| Formula | Space group | Case | Functional | Remark | Result | lab value |
|---|---|---|---|---|---|---|
| AlAgSiS4 | I-4 | +1% biaxial strain in the (001) plane, other dimensions held | PBEsol+SOC | - | theoretical smallest direct gap 2.996 eV | - |
| In2B2AsP3 | P3m1 | - | DFT-PBEsol | - | volume 17.2 Å³ per atom | - |
| silver aluminum oxide | P3m1 | - | DFT-PBEsol | without LO-TO splitting | highest zone-center phonon 660 cm⁻¹ | AgAlO2 (3-layer polytype, R-3m): highest zone-centre phonon 711 cm⁻¹ (powder, Raman) |
| CuPd2Mg | Fm-3m | - | DFT-PBEsol | - | elastic constant C44 90.31 GPa; Poisson's ratio (Hill average) 0.329; longitudinal speed of sound in a polycrystal 4.905 km/s; transverse speed of sound in a polycrystal 2.474 km/s; elastic Debye temperature 342.6 K | - |